Relaxed structures from a DFT study of Pb on B's site in BN (F-43m)

They can include metastable forms and reference structures, such as a clean host or a free molecule. Learned potentials proposed many of the starting structures, and made any amorphous part.

A periodic cell (B63N64Pb, charge +1), relaxed in r2SCAN with forces of up to 0.16 eV/Å left:
128
Lattice="-7.2194 0 7.2194 0 7.2194 7.2194 -7.2194 7.2194 0" pbc="T T T"
B -3.61 3.609 0
B -3.616 1.808 1.809
B -5.411 3.602 1.81
B -1.81 3.615 1.81
B -3.604 5.409 1.809
N -2.708 2.706 2.706
N -4.512 4.511 2.706
N -6.32 6.319 2.708
N -8.12 8.119 2.708
B -3.61 -0.001 3.61
B -5.411 1.808 3.604
B -1.81 1.808 3.616
B -7.22 3.609 3.61
B -3.61 3.609 3.61
B -0.001 3.608 3.609
B -9.03 5.408 3.628
B -5.411 5.409 3.616
B -1.809 5.41 3.604
B -7.22 7.218 3.62
B -3.611 7.218 3.61
B -5.409 9.029 3.628
N -4.512 2.706 4.511
N -6.316 4.512 4.511
N -2.708 4.511 4.511
N -8.123 6.316 4.513
N -4.513 6.314 4.511
N -9.927 8.123 4.511
N -6.317 8.121 4.513
N -8.124 9.925 4.511
B -3.604 1.807 5.411
B -9.031 3.628 5.409
B -5.411 3.615 5.411
B -1.809 3.603 5.411
B -10.811 5.407 5.409
B -7.218 5.415 5.416
B -3.616 5.41 5.411
B -9.023 7.221 5.416
B -5.417 7.216 5.416
B -7.222 9.021 5.416
B -3.629 9.03 5.409
B -5.409 10.809 5.409
N -6.321 2.709 6.318
N -8.123 4.513 6.315
N -4.513 4.512 6.313
N -9.925 6.316 6.315
N -6.318 6.316 6.315
N -2.71 6.319 6.319
N -11.73 8.117 6.318
N -8.122 8.12 6.316
N -4.515 8.121 6.315
N -9.926 9.925 6.313
N -6.317 9.923 6.315
N -8.119 11.728 6.318
B -7.22 3.619 7.22
B -3.61 3.609 7.219
B -9.023 5.415 7.222
B -5.417 5.415 7.217
B -10.82 7.218 7.22
B -7.22 7.218 7.219
B -3.62 7.219 7.22
B -9.023 9.021 7.217
B -5.417 9.022 7.222
B -12.565 9.094 7.243
B -7.22 10.818 7.22
B -9.094 12.562 7.244
N -8.12 2.709 8.118
N -9.927 4.512 8.122
N -6.317 4.514 8.12
N -11.73 6.318 8.118
N -8.122 6.316 8.12
N -4.515 6.316 8.12
N -9.925 8.121 8.121
N -6.318 8.12 8.119
N -2.71 8.119 8.118
N -8.123 9.923 8.12
N -4.513 9.925 8.122
N -11.696 9.962 8.123
N -9.963 11.694 8.123
N -6.32 11.727 8.118
N -13.327 8.332 8.336
N -8.332 13.324 8.336
B -5.41 3.627 9.03
B -7.222 5.415 9.023
B -3.628 5.409 9.03
B -9.023 7.216 9.023
B -5.417 7.221 9.023
B -10.812 9.028 9.03
B -7.217 9.021 9.022
B -9.03 10.81 9.03
B -12.565 7.24 9.095
B -14.417 9.092 9.094
B -7.242 12.564 9.094
B -9.093 14.416 9.095
N -8.124 4.512 9.924
N -9.926 6.313 9.924
N -6.317 6.316 9.922
N -8.123 8.121 9.922
N -4.513 8.123 9.924
N -9.927 9.926 9.924
N -6.315 9.925 9.925
N -11.732 11.73 9.925
N -11.695 8.124 9.961
N -13.533 9.962 9.961
N -8.126 11.694 9.961
N -9.964 13.532 9.961
B -5.409 5.408 10.81
B -7.22 7.218 10.819
B -9.03 9.029 10.81
B -10.829 10.828 10.829
N -8.119 6.319 11.728
N -9.964 8.125 11.692
N -6.321 8.118 11.728
N -11.732 9.926 11.729
N -8.126 9.963 11.693
N -13.533 11.693 11.692
N -9.927 11.731 11.729
N -11.695 13.531 11.693
B -9.097 7.243 12.563
B -7.245 9.095 12.564
B -14.414 12.561 12.564
B -12.563 14.413 12.563
N -8.339 8.339 13.322
N -13.32 13.317 13.323
N -9.965 9.963 13.53
N -11.695 11.693 13.53
Pb -7.22 7.218 14.43
B -9.095 9.094 14.416
B -12.564 12.562 14.416

A periodic cell (B63N64Pb, charge -1), relaxed in r2SCAN with forces of up to 0.54 eV/Å left:
128
Lattice="-7.2194 0 7.2194 0 7.2194 7.2194 -7.2194 7.2194 0" pbc="T T T"
Pb -7.223 7.217 0.024
N -2.71 2.703 2.7
N -4.517 4.51 2.7
N -6.326 6.319 2.706
N -8.12 8.113 2.706
B -3.613 3.607 3.606
B -5.422 5.415 3.605
B -7.223 7.216 3.605
B -3.615 7.221 3.608
B -9.024 9.017 3.605
B -5.409 9.03 3.623
B -7.218 10.824 3.607
N -4.516 2.703 4.507
N -6.318 4.511 4.508
N -2.71 4.509 4.507
N -8.127 6.312 4.511
N -4.518 6.311 4.508
N -9.929 8.121 4.508
N -6.319 8.12 4.511
N -8.128 9.922 4.508
B -5.421 3.607 5.414
B -7.222 5.411 5.411
B -3.614 5.414 5.414
B -9.028 7.217 5.411
B -5.418 7.215 5.411
B -10.833 9.018 5.414
B -7.224 9.021 5.411
B -3.627 9.029 5.404
B -9.025 10.826 5.414
B -5.41 10.812 5.404
N -6.324 2.709 6.316
N -8.127 4.513 6.311
N -4.517 4.511 6.309
N -9.927 6.313 6.311
N -6.321 6.314 6.313
N -2.716 6.317 6.316
N -11.73 8.115 6.316
N -8.125 8.118 6.313
N -4.519 8.12 6.311
N -9.929 9.922 6.309
N -6.32 9.92 6.311
N -8.122 11.723 6.316
B -7.223 3.607 7.217
B -3.614 3.606 7.22
B -9.029 5.411 7.217
B -5.417 5.41 7.216
B -10.833 7.217 7.217
B -7.223 7.216 7.216
B -3.614 7.216 7.217
B -9.03 9.022 7.216
B -5.418 9.022 7.217
B -7.224 10.826 7.217
B -12.575 9.083 7.27
B -9.091 12.568 7.27
N -8.12 2.71 8.112
N -9.93 4.51 8.119
N -6.319 4.512 8.119
N -11.73 6.319 8.112
N -8.125 6.314 8.117
N -4.519 6.312 8.119
N -9.927 8.121 8.119
N -6.322 8.118 8.116
N -2.717 8.113 8.113
N -8.128 9.92 8.119
N -4.517 9.922 8.119
N -11.684 9.975 8.119
N -9.981 11.677 8.119
N -6.327 11.723 8.112
N -13.252 8.407 8.393
N -8.415 13.245 8.393
B -9.025 3.606 9.018
B -10.833 5.415 9.017
B -7.223 5.41 9.022
B -9.029 7.216 9.022
B -5.417 7.216 9.022
B -10.82 9.031 9.032
B -7.223 9.022 9.022
B -3.614 9.018 9.017
B -12.627 10.839 9.032
B -9.038 10.812 9.032
B -5.422 10.826 9.017
B -10.846 12.62 9.032
B -12.581 7.269 9.077
B -14.391 9.077 9.076
B -7.275 12.574 9.076
B -9.086 14.384 9.077
N -8.128 4.51 9.921
N -9.929 6.311 9.92
N -6.319 6.312 9.919
N -8.127 8.12 9.919
N -4.517 8.121 9.92
N -9.931 9.924 9.925
N -6.318 9.922 9.92
N -11.735 11.727 9.925
N -11.686 8.12 9.973
N -13.539 9.972 9.972
N -8.127 11.679 9.972
N -9.979 13.531 9.972
B -9.026 5.414 10.825
B -7.223 7.216 10.825
B -9.037 9.03 10.815
B -5.42 9.019 10.824
B -10.833 10.826 10.828
B -7.229 10.827 10.827
B -12.629 12.621 10.815
B -9.037 12.621 10.842
B -10.832 14.43 10.827
N -8.122 6.317 11.72
N -9.977 8.12 11.681
N -6.324 8.115 11.72
N -11.735 9.924 11.728
N -8.127 9.97 11.682
N -13.539 11.681 11.681
N -9.931 11.728 11.728
N -11.688 13.531 11.681
B -9.084 7.263 12.573
B -7.269 9.077 12.573
B -9.036 10.839 12.623
B -14.396 12.574 12.573
B -10.819 12.622 12.623
B -12.581 14.389 12.572
N -8.39 8.382 13.256
N -13.276 13.269 13.255
N -9.975 9.968 13.53
N -11.691 11.683 13.53
B -9.079 9.071 14.391
B -10.833 10.826 14.429
B -12.587 12.58 14.391

A periodic cell (B63N64Pb, atomic moments summing to 0.7 μB), relaxed in r2SCAN with forces of up to 0.53 eV/Å left:
128
Lattice="-7.2194 0 7.2194 0 7.2194 7.2194 -7.2194 7.2194 0" pbc="T T T"
B -3.612 1.805 1.806
B -5.413 3.606 1.806
B -1.805 3.612 1.806
B -3.606 5.413 1.806
N -2.706 2.706 2.706
N -4.512 4.512 2.706
N -6.32 6.32 2.71
N -8.118 8.118 2.71
B -5.413 1.806 3.607
B -7.222 3.61 3.611
B -3.609 3.609 3.611
B -9.031 5.407 3.627
B -5.413 5.414 3.613
B -1.805 5.413 3.607
B -10.828 7.216 3.611
B -7.219 7.219 3.615
B -3.61 7.222 3.611
B -9.024 9.024 3.613
B -5.407 9.031 3.627
N -4.512 2.707 4.511
N -6.314 4.513 4.512
N -2.706 4.512 4.512
N -8.122 6.316 4.514
N -4.512 6.314 4.512
N -9.925 8.123 4.512
N -6.316 8.122 4.514
N -8.123 9.925 4.512
B -9.031 3.626 5.408
B -5.413 3.612 5.414
B -10.812 5.407 5.409
B -7.217 5.415 5.416
B -3.612 5.414 5.415
B -9.024 7.221 5.416
B -5.415 7.218 5.416
B -10.826 9.024 5.415
B -7.221 9.023 5.415
B -3.626 9.031 5.408
B -9.024 10.825 5.414
B -5.407 10.813 5.408
N -6.32 2.711 6.319
N -8.122 4.515 6.315
N -4.513 4.513 6.314
N -9.923 6.316 6.315
N -6.317 6.317 6.316
N -2.711 6.32 6.32
N -11.727 8.118 6.32
N -8.121 8.121 6.316
N -4.515 8.122 6.315
N -9.925 9.925 6.314
N -6.316 9.923 6.315
N -8.119 11.727 6.319
B -7.219 3.614 7.22
B -9.023 5.415 7.222
B -5.414 5.415 7.219
B -10.824 7.219 7.221
B -7.219 7.219 7.22
B -3.614 7.219 7.22
B -9.023 9.024 7.219
B -5.414 9.024 7.222
B -10.828 10.829 7.222
B -7.219 10.824 7.22
Pb -7.214 14.431 7.219
B -12.569 9.089 7.257
B -9.088 12.569 7.257
N -8.117 2.711 8.117
N -9.925 4.512 8.123
N -6.316 4.515 8.122
N -11.726 6.32 8.118
N -8.121 6.317 8.12
N -4.515 6.316 8.122
N -9.923 8.122 8.122
N -6.317 8.121 8.12
N -2.711 8.117 8.117
N -8.122 9.923 8.121
N -4.512 9.925 8.123
N -11.689 9.969 8.124
N -9.968 11.689 8.124
N -6.32 11.726 8.117
N -13.291 8.367 8.366
N -8.366 13.29 8.366
B -5.407 3.626 9.033
B -7.221 5.415 9.025
B -3.625 5.407 9.033
B -9.023 7.218 9.025
B -5.415 7.221 9.025
B -10.813 9.031 9.032
B -7.217 9.024 9.024
B -9.031 10.813 9.033
B -12.57 7.255 9.088
B -14.403 9.086 9.088
B -7.254 12.571 9.088
B -9.086 14.402 9.088
N -8.123 4.513 9.925
N -9.925 6.314 9.925
N -6.316 6.316 9.922
N -8.122 8.123 9.922
N -4.513 8.124 9.925
N -9.927 9.927 9.926
N -6.314 9.925 9.925
N -11.731 11.731 9.927
N -11.688 8.124 9.969
N -13.533 9.969 9.968
N -8.124 11.689 9.968
N -9.969 13.533 9.968
B -5.407 5.407 10.814
B -7.219 7.219 10.825
B -9.031 9.031 10.814
B -14.435 10.828 10.83
B -10.829 10.829 10.83
N -8.118 6.32 11.726
N -9.968 8.125 11.689
N -6.32 8.118 11.725
N -11.731 9.927 11.73
N -8.125 9.968 11.688
N -13.533 11.689 11.689
N -9.927 11.731 11.73
N -11.689 13.533 11.689
B -9.088 7.255 12.571
B -7.255 9.088 12.571
B -14.402 12.57 12.572
B -12.57 14.402 12.571
N -8.366 8.367 13.29
N -13.293 13.292 13.292
N -9.968 9.968 13.532
N -11.689 11.689 13.533
B -9.085 9.086 14.405
B -10.829 10.829 14.436
B -12.572 12.572 14.405

A periodic cell (B139N140Pb, charge +1), relaxed in r2SCAN with forces of up to 0.21 eV/Å left:
280
Lattice="0 -10.829 -7.2194 10.829 7.2194 0 7.2194 0 10.829" pbc="T T T"
N 2.763 -8.069 -6.31
N 1.126 -9.704 -6.094
N 9.706 -4.732 -6.096
B 3.639 -9.012 -5.398
B 1.821 -7.19 -5.403
B 5.416 -7.221 -5.411
B 7.192 -5.429 -5.399
B 8.945 -3.634 -5.335
B 10.855 -1.723 -5.335
N 2.76 -9.92 -4.457
N 0.91 -8.066 -4.459
N 4.523 -8.118 -4.502
N 2.717 -6.306 -4.508
N 6.309 -6.323 -4.502
N 4.518 -4.509 -4.514
N 8.07 -4.519 -4.459
N 6.318 -2.705 -4.513
N 9.928 -2.708 -4.507
B 1.817 -9.008 -3.58
B 3.615 -7.215 -3.605
B 7.217 -7.226 -3.601
B 1.809 -5.413 -3.611
B 5.411 -5.414 -3.605
B 9.009 -5.43 -3.578
B 3.618 -3.612 -3.616
B 7.195 -3.609 -3.583
B 10.826 -3.609 -3.597
B 9.017 -1.797 -3.601
B 10.828 0.03 -3.583
N 2.711 -8.112 -2.696
N 6.319 -8.124 -2.701
N 4.513 -6.316 -2.706
N 8.116 -6.324 -2.694
N 2.717 -4.52 -2.713
N 6.306 -4.511 -2.696
N 9.923 -4.515 -2.703
N 4.525 -2.713 -2.715
N 8.118 -2.704 -2.702
N 11.729 -2.703 -2.707
N 6.319 -0.902 -2.709
N 9.922 -0.896 -2.703
N 8.12 0.902 -2.709
N 11.731 0.919 -2.694
B 3.608 -9.02 -1.803
B 5.415 -7.215 -1.809
B 3.614 -5.418 -1.804
B 7.217 -5.41 -1.802
B 10.828 -5.418 -1.8
B 1.82 -3.637 -1.819
B 5.418 -3.612 -1.8
B 9.022 -3.607 -1.8
B 12.626 -3.61 -1.807
B 3.641 -1.82 -1.82
B 7.219 -1.802 -1.801
B 10.823 -1.8 -1.802
B 5.42 -0.001 -1.808
B 9.02 0.003 -1.801
B 12.632 0.009 -1.797
B 7.217 1.8 -1.807
B 10.826 1.81 -1.8
N 1.123 -1.123 -1.122
N 4.506 -8.112 -0.911
N 8.124 -8.123 -0.901
N 2.705 -6.311 -0.9
N 6.318 -6.305 -0.913
N 9.927 -6.319 -0.9
N 4.524 -4.523 -0.901
N 8.123 -4.509 -0.901
N 11.728 -4.513 -0.904
N 2.76 -2.759 -0.909
N 6.318 -2.706 -0.899
N 9.925 -2.705 -0.902
N 13.519 -2.705 -0.917
N 4.517 -0.906 -0.905
N 8.12 -0.901 -0.9
N 11.725 -0.897 -0.904
N 6.315 0.899 -0.903
N 9.922 0.905 -0.9
N 8.116 2.701 -0.904
N 11.732 2.709 -0.901
N 9.927 4.508 -0.9
B 5.401 -9.009 -0.027
B 3.603 -7.211 -0.003
B 7.22 -7.193 -0.025
B 5.42 -5.411 -0.003
B 9.027 -5.411 0
B 12.629 -5.417 -0.002
B 3.636 -3.635 0.001
B 7.221 -3.608 0.002
B 10.827 -3.608 -0.001
B 14.409 -3.609 -0.028
B 1.884 -1.883 -0.024
B 5.419 -1.807 0.002
B 9.023 -1.804 0.001
B 12.622 -1.8 -0.006
Pb 0.002 0.001 0.001
B 3.623 -0.003 0.001
B 7.218 -0.002 0.001
B 10.823 0.003 0.001
B 5.412 1.797 -0.001
B 9.018 1.801 0.002
B 12.631 1.807 0.004
B 7.191 3.58 0.001
B 10.826 3.599 0.003
B 8.944 5.335 0.027
N 15.287 -2.699 0.849
N 6.31 -8.069 0.851
N 4.505 -6.304 0.897
N 8.125 -6.312 0.899
N 11.731 -6.318 0.9
N 2.706 -4.511 0.905
N 6.32 -4.511 0.903
N 9.928 -4.51 0.901
N 13.53 -4.514 0.896
N 4.517 -2.711 0.906
N 8.122 -2.707 0.903
N 11.729 -2.705 0.899
N 2.712 -0.9 0.902
N 6.317 -0.904 0.904
N 9.924 -0.902 0.902
N 13.521 -0.892 0.894
N 4.513 0.9 0.907
N 8.118 0.9 0.904
N 11.724 0.907 0.902
N 6.302 2.69 0.905
N 9.92 2.705 0.907
N 8.068 4.458 0.911
N 11.726 4.509 0.902
B 7.195 -8.945 1.726
B 16.164 -3.583 1.725
B 5.4 -7.188 1.79
B 9.032 -7.211 1.798
B 7.222 -5.41 1.802
B 10.832 -5.411 1.8
B 5.418 -3.61 1.808
B 9.025 -3.608 1.803
B 12.63 -3.608 1.799
B 3.619 -1.812 1.812
B 7.22 -1.807 1.806
B 10.827 -1.803 1.803
B 14.407 -1.787 1.787
B 5.418 -0.006 1.809
B 9.023 -0.002 1.806
B 12.623 0.009 1.803
B 7.213 1.793 1.809
B 10.824 1.803 1.809
B 14.432 1.813 1.806
B 9.007 3.578 1.823
B 12.636 3.604 1.813
B 1.884 0.025 1.886
B 10.801 5.335 1.886
N 6.097 -9.706 2.486
N 8.121 -8.117 2.709
N 6.315 -6.312 2.704
N 9.933 -6.312 2.703
N 4.51 -4.51 2.708
N 8.123 -4.512 2.706
N 11.734 -4.51 2.703
N 15.337 -4.509 2.708
N 6.319 -2.709 2.709
N 9.928 -2.707 2.705
N 13.534 -2.703 2.701
N 4.517 -0.907 2.714
N 8.122 -0.905 2.708
N 11.729 -0.9 2.705
N 15.288 -0.847 2.698
N 6.315 0.896 2.712
N 9.924 0.9 2.71
N 13.52 0.919 2.707
N 8.113 2.692 2.718
N 11.727 2.706 2.712
N 13.534 4.513 2.709
N 11.728 6.319 2.713
N 9.917 4.459 2.763
B 9.106 -8.945 3.635
B 7.22 -7.206 3.607
B 10.859 -7.192 3.608
B 5.411 -5.409 3.608
B 9.029 -5.411 3.603
B 12.639 -5.41 3.606
B 7.221 -3.611 3.607
B 10.832 -3.609 3.604
B 14.428 -3.607 3.607
B 5.418 -1.81 3.612
B 9.026 -1.807 3.607
B 12.632 -1.801 3.604
B 16.164 -1.723 3.582
B 3.637 -0.002 3.639
B 7.22 -0.006 3.612
B 10.829 0 3.609
B 14.411 0.031 3.606
B 5.423 1.802 3.619
B 9.022 1.793 3.619
B 12.627 1.81 3.612
B 10.826 3.582 3.64
B 14.438 3.609 3.612
B 12.637 5.408 3.621
N 8.126 -6.316 4.509
N 11.748 -6.303 4.512
N 6.316 -4.514 4.509
N 9.932 -4.514 4.506
N 13.539 -4.511 4.513
N 4.511 -2.709 4.511
N 8.124 -2.711 4.509
N 11.737 -2.707 4.505
N 15.338 -2.708 4.507
N 6.319 -0.907 4.515
N 9.929 -0.905 4.51
N 13.536 -0.898 4.507
N 17.148 -0.896 4.508
N 4.526 0.902 4.529
N 8.122 0.895 4.517
N 11.731 0.902 4.512
N 15.337 0.91 4.512
N 9.926 2.691 4.529
N 13.534 2.711 4.514
N 11.732 4.508 4.52
N 13.538 6.314 4.517
B 7.219 -5.417 5.407
B 10.838 -5.407 5.412
B 5.412 -3.612 5.41
B 9.029 -3.616 5.403
B 12.636 -3.606 5.412
B 7.221 -1.811 5.41
B 10.838 -1.807 5.403
B 14.433 -1.797 5.416
B 5.42 -0.004 5.419
B 9.028 -0.005 5.412
B 12.64 0.002 5.408
B 16.237 0.011 5.418
B 7.223 1.802 5.416
B 10.831 1.798 5.42
B 14.437 1.811 5.415
B 9.026 3.603 5.422
B 12.635 3.608 5.42
B 14.438 5.409 5.415
N 8.124 -4.527 6.3
N 6.315 -2.714 6.311
N 9.937 -2.716 6.301
N 8.126 -0.909 6.315
N 11.748 -0.903 6.3
N 15.342 -0.901 6.315
N 6.318 0.903 6.319
N 9.931 0.898 6.316
N 13.54 0.904 6.315
N 17.143 0.907 6.318
N 11.733 2.705 6.32
N 15.34 2.709 6.317
N 13.536 4.511 6.319
N 15.338 6.313 6.314
B 7.221 -3.638 7.19
B 9.042 -1.823 7.188
B 12.642 -1.803 7.213
B 7.222 -0.003 7.209
B 10.86 -0.004 7.192
B 14.438 0.003 7.219
B 9.032 1.806 7.213
B 12.64 1.805 7.218
B 16.238 1.805 7.218
B 10.832 3.609 7.218
B 14.437 3.608 7.218
B 16.239 5.407 7.21
N 8.13 -2.761 8.068
N 6.32 -0.902 8.117
N 9.982 -0.912 8.069
N 8.121 0.897 8.119
N 11.739 0.902 8.118
N 9.928 2.705 8.122
N 13.539 2.707 8.121
N 17.142 2.705 8.118
N 15.341 4.512 8.121
B 7.246 -1.885 8.945
B 9.106 -0.028 8.945
B 10.84 1.808 9.018
B 12.635 3.608 9.019
B 16.236 3.6 9.019
B 14.43 5.409 9.017
N 9.933 0.899 9.929
N 11.736 2.708 9.924
N 13.534 4.508 9.923

A periodic cell (B63N64Pb, charge +1), relaxed in HSE06 with forces of up to 0.16 eV/Å left:
128
Lattice="-7.2194 0 7.2194 0 7.2194 7.2194 -7.2194 7.2194 0" pbc="T T T"
B -3.61 3.609 0.001
B -3.616 1.808 1.809
B -5.411 3.603 1.809
B -1.81 3.615 1.809
B -3.604 5.409 1.809
N -2.708 2.707 2.706
N -4.512 4.511 2.706
N -6.32 6.319 2.709
N -8.12 8.118 2.709
B -3.61 0 3.609
B -5.411 1.808 3.604
B -1.81 1.808 3.616
B -7.219 3.609 3.609
B -3.61 3.609 3.61
B -0.002 3.608 3.61
B -9.03 5.408 3.627
B -5.411 5.409 3.616
B -1.809 5.41 3.604
B -7.22 7.218 3.62
B -3.611 7.217 3.61
B -5.41 9.029 3.627
N -4.513 2.706 4.511
N -6.315 4.512 4.511
N -2.708 4.511 4.511
N -8.123 6.315 4.513
N -4.513 6.314 4.511
N -9.927 8.123 4.512
N -6.317 8.121 4.513
N -8.124 9.925 4.511
B -3.605 1.808 5.411
B -9.031 3.627 5.409
B -5.411 3.615 5.411
B -1.809 3.603 5.411
B -10.812 5.407 5.409
B -7.218 5.415 5.416
B -3.616 5.41 5.411
B -9.023 7.221 5.416
B -5.417 7.216 5.417
B -7.222 9.021 5.417
B -3.628 9.029 5.409
B -5.409 10.81 5.409
N -6.321 2.709 6.319
N -8.123 4.514 6.314
N -4.514 4.512 6.313
N -9.925 6.315 6.315
N -6.318 6.316 6.316
N -2.71 6.32 6.318
N -11.73 8.117 6.319
N -8.122 8.12 6.316
N -4.515 8.122 6.315
N -9.926 9.924 6.313
N -6.316 9.923 6.314
N -8.119 11.727 6.319
B -7.22 3.62 7.22
B -3.61 3.609 7.218
B -9.023 5.415 7.222
B -5.417 5.415 7.217
B -10.819 7.218 7.22
B -7.22 7.218 7.219
B -3.621 7.219 7.22
B -9.023 9.021 7.217
B -5.417 9.021 7.222
B -12.565 9.093 7.243
B -7.22 10.817 7.22
B -9.094 12.563 7.243
N -8.12 2.71 8.117
N -9.927 4.512 8.122
N -6.317 4.514 8.121
N -11.729 6.318 8.117
N -8.122 6.316 8.12
N -4.515 6.316 8.121
N -9.925 8.121 8.12
N -6.318 8.12 8.12
N -2.711 8.118 8.117
N -8.123 9.923 8.121
N -4.513 9.925 8.122
N -11.696 9.961 8.122
N -9.963 11.695 8.122
N -6.32 11.727 8.117
N -13.33 8.329 8.332
N -8.328 13.328 8.331
B -5.41 3.626 9.03
B -7.222 5.415 9.023
B -3.627 5.409 9.03
B -9.023 7.216 9.023
B -5.417 7.221 9.023
B -10.812 9.028 9.03
B -7.218 9.021 9.023
B -9.03 10.811 9.03
B -12.566 7.24 9.094
B -14.417 9.092 9.094
B -7.242 12.564 9.094
B -9.093 14.416 9.094
N -8.125 4.512 9.924
N -9.926 6.314 9.924
N -6.317 6.315 9.922
N -8.123 8.121 9.922
N -4.514 8.123 9.924
N -9.927 9.926 9.924
N -6.315 9.925 9.924
N -11.732 11.731 9.924
N -11.696 8.123 9.961
N -13.534 9.962 9.961
N -8.125 11.694 9.961
N -9.963 13.533 9.961
B -5.409 5.408 10.811
B -7.22 7.218 10.819
B -9.031 9.029 10.811
B -10.83 10.828 10.829
N -8.119 6.319 11.727
N -9.964 8.124 11.693
N -6.321 8.117 11.727
N -11.732 9.925 11.729
N -8.125 9.962 11.693
N -13.534 11.694 11.693
N -9.927 11.731 11.729
N -11.695 13.533 11.693
B -9.095 7.243 12.564
B -7.245 9.094 12.564
B -14.415 12.562 12.564
B -12.564 14.413 12.564
N -8.335 8.335 13.326
N -13.324 13.321 13.326
N -9.964 9.963 13.531
N -11.695 11.693 13.531
Pb -7.221 7.217 14.429
B -9.095 9.094 14.416
B -12.565 12.562 14.416

A periodic cell (B63N64Pb, charge -1), relaxed in HSE06:
128
Lattice="-7.2194 0 7.2194 0 7.2194 7.2194 -7.2194 7.2194 0" pbc="T T T"
Pb -7.223 7.216 0.017
N -2.709 2.702 2.7
N -4.518 4.511 2.7
N -6.327 6.32 2.706
N -8.119 8.112 2.706
B -3.614 3.606 3.605
B -5.423 5.415 3.606
B -7.223 7.216 3.606
B -3.614 7.22 3.608
B -9.024 9.017 3.605
B -5.409 9.031 3.622
B -7.219 10.825 3.608
N -4.517 2.703 4.507
N -6.319 4.511 4.509
N -2.711 4.51 4.507
N -8.127 6.312 4.511
N -4.518 6.312 4.509
N -9.928 8.12 4.509
N -6.319 8.121 4.511
N -8.127 9.921 4.509
B -5.421 3.607 5.413
B -7.223 5.411 5.411
B -3.615 5.414 5.413
B -9.028 7.216 5.411
B -5.418 7.216 5.411
B -10.832 9.018 5.413
B -7.223 9.021 5.411
B -3.626 9.029 5.404
B -9.025 10.825 5.413
B -5.41 10.813 5.404
N -6.324 2.71 6.317
N -8.127 4.512 6.311
N -4.519 4.511 6.31
N -9.927 6.312 6.311
N -6.322 6.314 6.313
N -2.717 6.317 6.317
N -11.729 8.115 6.317
N -8.125 8.118 6.313
N -4.519 8.12 6.311
N -9.928 9.921 6.31
N -6.32 9.92 6.311
N -8.123 11.722 6.317
B -7.222 3.607 7.217
B -3.614 3.607 7.218
B -9.028 5.411 7.217
B -5.418 5.411 7.217
B -10.832 7.217 7.217
B -7.223 7.216 7.217
B -3.614 7.215 7.217
B -9.029 9.022 7.217
B -5.418 9.021 7.217
B -7.224 10.825 7.217
B -3.614 10.826 7.211
B -12.574 9.085 7.27
B -9.092 12.567 7.269
N -8.119 2.71 8.112
N -9.929 4.51 8.118
N -6.318 4.512 8.12
N -11.729 6.321 8.112
N -8.125 6.315 8.117
N -4.519 6.311 8.12
N -9.928 8.121 8.12
N -6.321 8.118 8.117
N -2.717 8.112 8.112
N -8.128 9.92 8.12
N -4.517 9.922 8.118
N -11.684 9.975 8.119
N -9.982 11.676 8.118
N -6.328 11.722 8.112
N -13.249 8.41 8.396
N -8.417 13.242 8.396
B -9.025 3.606 9.017
B -10.833 5.415 9.017
B -7.223 5.41 9.022
B -9.029 7.216 9.022
B -5.417 7.216 9.022
B -10.82 9.032 9.032
B -7.224 9.022 9.022
B -3.613 9.018 9.017
B -12.627 10.838 9.032
B -9.039 10.813 9.032
B -5.422 10.826 9.017
B -10.845 12.62 9.032
B -12.58 7.268 9.078
B -14.391 9.079 9.077
B -7.275 12.573 9.077
B -9.086 14.383 9.077
N -8.128 4.51 9.919
N -9.929 6.312 9.919
N -6.319 6.312 9.919
N -8.128 8.121 9.919
N -4.517 8.121 9.92
N -9.93 9.924 9.925
N -6.319 9.922 9.92
N -11.735 11.728 9.925
N -11.686 8.12 9.973
N -13.539 9.973 9.973
N -8.126 11.679 9.972
N -9.98 13.532 9.973
B -9.026 5.413 10.824
B -7.223 7.216 10.824
B -9.037 9.03 10.816
B -5.42 9.019 10.824
B -10.833 10.826 10.828
B -7.227 10.827 10.827
B -12.628 12.621 10.816
B -9.038 12.621 10.841
B -10.832 14.432 10.827
N -8.122 6.317 11.719
N -9.977 8.119 11.681
N -6.324 8.115 11.719
N -11.735 9.924 11.729
N -8.126 9.97 11.682
N -13.54 11.681 11.682
N -9.931 11.728 11.729
N -11.689 13.533 11.681
B -9.085 7.262 12.572
B -7.269 9.077 12.573
B -9.036 10.838 12.623
B -14.397 12.574 12.573
B -10.82 12.622 12.623
B -12.581 14.389 12.572
N -8.39 8.383 13.256
N -13.276 13.268 13.256
N -9.975 9.968 13.531
N -11.691 11.683 13.531
B -9.079 9.072 14.391
B -12.587 12.58 14.391
